Computed values

- 3R-copper indium oxide: DFT (PBE) volume 14 Å3/atom; vs observed: volume 13.60 Å³/atom (diffraction)
- HfNbC2 (space group P4/mmm): r2SCAN meta-GGA density of electronic states g(E) within roughly 0.2 eV on either side of the Fermi level 0.282 states/eV per atom, average band velocity magnitude at EF 7.516 10⁵ m/s, G_Hill 210.4 GPa, Hill Young's modulus EH 504.2 GPa, elastic stiffness c11 545.2 GPa, elastic stiffness c12 166.6 GPa
- tetragonal Bi2O2Se (bismuth oxyselenide) (space group I4/mmm): DFT (PBEsol) calculated energy band gap 0.4 eV
- zinc-blende AlAs (space group F-43m), -2.4% biaxial strain in the (110) plane: WC reciprocal of the direction-averaged inverse hole effective mass 0.245 m0
- zinc-blende gallium antimonide, +2% equibiaxial strain in (110): DFT (PBEsol) compression modulus 45 GPa; vs observed: unstrained GaSb (zincblende, F-43m): bulk modulus 56.3 GPa
- trigonal C1 Mo1 O1 Ta1 (space group P3m1): DFT (PBEsol) ρ0λ along c 25.43 10⁻¹⁶ Ω m², VRH Poisson's ratio 0.333, polycrystalline longitudinal sound velocity 5.875 km s⁻¹, speed of sound (shear waves, polycrystal) 2.939 km s⁻¹, elastic-constant Debye temperature TD 445.5 K
- tetragonal NbAl2Ir intermetallic (space group P4/mmm): DFT (PBEsol) lowest zone-center optical phonon frequency (negative if imaginary) 97.09 cm⁻¹, ρph(300 K) in the ab plane 15.94 micro-ohm cm, c-axis resistivity due to electron-phonon scattering at 300 K 40.13 micro-ohm cm, total EPC strength λ 0.491, average distance an electron travels between collisions at 300 K 6.292 nm
- CoPtCuAl3 (space group P4mm): PET-OMat-S (machine-learned potential) G_Hill 37.66 GPa, Hill Young's modulus EH 104.2 GPa, elastic stiffness c11 158.1 GPa, elastic stiffness c12 149.8 GPa, elastic stiffness c13 136.9 GPa, elastic stiffness c33 180.8 GPa
- rhombohedral ZnGeN2 (zinc germanium nitride) (space group R-3m), +1% biaxial strain in (0001), no Poisson relaxation: DFT (PBEsol) ΔE vs. the undeformed cell 2.748 meV/atom, avg. in-plane stress (+ = tension) 5.461 GPa
- tetragonal Sr2ZnP2 (strontium zinc phosphide) (space group I4/mmm): PET-MAD-S 1.6 (machine-learned potential) lowest zone-center optical phonon frequency (negative if imaginary) 58.36 cm⁻¹
- cubic ordered Ta0.5Nb0.5Mo (space group Fm-3m), keeping the TaWMo2 lattice: r2SCAN meta-GGA total EPC strength λ 0.266, average distance an electron travels between collisions at 300 K 16.95 nm
- L12 ScPd3 (space group Pm-3m): DFT (PBE) volume 16 Å3/atom; vs observed: volume 15.79 Å³/atom (diffraction)
- cubic TlLi2Sb (thallium lithium antimonide) (space group Fm-3m): r2SCAN meta-GGA mass density 6.487 g/cm³, average nearest-neighbor distance 3.046 Å, unit cell dimension a 7.035 Å, mean Tl-site bond distance (CN = 8) 3.046 Å
- trigonal ordered Ga0.5Al0.5As (space group P3m1), under 2 GPa pressure: DFT (PBEsol) volume 22 Å3/atom
- rock-salt barium telluride, +1% equibiaxial strain in (001): DFT (PBEsol) compression modulus 30 GPa; vs observed: unstrained BaTe (Fm-3m): bulk modulus 35.8 GPa
- cubic rhenium trioxide (space group Pm-3m), under 20 GPa pressure: DFT (PBEsol) compression modulus 347 GPa; vs observed: ReO3 (cubic, Pm-3m) at ambient pressure: bulk modulus 195.3 GPa (293 K, adiabatic, Hill average from single-crystal elastic constants, resonance)